Q: What does DFT-r2SCAN give for Mo12CrSi23 (P1)?
A: The volume per atom is 13 Å^3/atom.

Task: estimate the DFT-r2SCAN result for Zr4NiN2 (Cmcm).
Answer: volume per atom 15 Å^3/atom

Task: estimate the r2SCAN+U+rVV10 result for Al2TeO6 (P42/mnm).
Answer: volume per atom 10 Å^3/atom

Task: estimate the DFT-r2SCAN result for Ag8MnHf4O4(PO4)7 (P1).
Answer: volume per atom 14 Å^3/atom

Experiment gives V7O13 (P-1) a volume of 9.93 Å³/atom (diffraction).
Task: estimate the r2SCAN+U+rVV10 result for V7O13 (P-1).
Answer: volume per atom 10 Å^3/atom

Task: estimate the DFT-r2SCAN result for NiZnBi (F-43m).
Answer: volume per atom 19 Å^3/atom

Q: What does DFT-r2SCAN give for Fe3Ni6Zn (P2_1/m)?
A: The volume per atom is 11 Å^3/atom.

Q: What does DFT-r2SCAN give for MgCu5 (F-43m)?
A: The volume per atom is 13 Å^3/atom.